DFT results

## Pb₄Zn₄Se₇Te (P3m1)
PET-OMat-S (machine-learned potential) results
cell volume per atom: 31.4 Å^3/atom

## MgYAu2 (P63/mmc)
PBEsol results
cell volume per atom: 20.5 Å^3/atom

## C₆N₆O₃ (P2₁)
rVV10 results
cell volume per atom: 12.7 Å^3/atom

## CdMgSeTe (Pmn2₁)
PET-OMat-S (machine-learned potential) results
cell volume per atom: 31.5 Å^3/atom

## Lu2MoO6 (I-42m)
HSE06 results
cell volume per atom: 13.7 Å^3/atom

## TaMo6 (Fmmm)
HSE06 results
cell volume per atom: 15.7 Å^3/atom

## Ga₅Al₃PSb₇ (Pmm2)
r2SCAN results
cell volume per atom: 27.9 Å^3/atom

## SnS (P63mc)
mBEEF results
cell volume per atom: 31.3 Å^3/atom
measured: SnS (Pnma): volume 24.54 Å³/atom (diffraction)

## ordered CdTe₀.₇₅Se₀.₂₅ (P-43m), -0.8% biaxial strain in the (001) plane
bond-order (force field) results
cell volume per atom: 32.1 Å^3/atom

## hexagonal Ni₃Sn, +3% uniaxial strain along [11-20]
PBEsol results
cell volume per atom: 12.6 Å^3/atom
measured: unstrained Ni3Sn (P63/mmc): volume 12.89 Å³/atom (diffraction)

## Sc₃Ni₂Cu (P-3m1), -1.6% biaxial strain in the (0001) plane
HSE06 results
cell volume per atom: 16.0 Å^3/atom

## YbFe₂Ge₂ (I4/mmm), spins ferromagnetic
HSE06 results
cell volume per atom: 17.7 Å^3/atom

## Ga2SbP (Pmc21)
r2SCAN results
cell volume per atom: 24.2 Å^3/atom

## KNaMnH₆ (P4₂/mmc)
PET-OMat-S (machine-learned potential) results
cell volume per atom: 13.3 Å^3/atom

## Ti₇CoCu₈ (Pmm2), -3% uniaxial strain along [001]
PBEsol results
cell volume per atom: 13.4 Å^3/atom

## Ir5Ni4 (I4/mmm)
PBEsol results
cell volume per atom: 12.7 Å^3/atom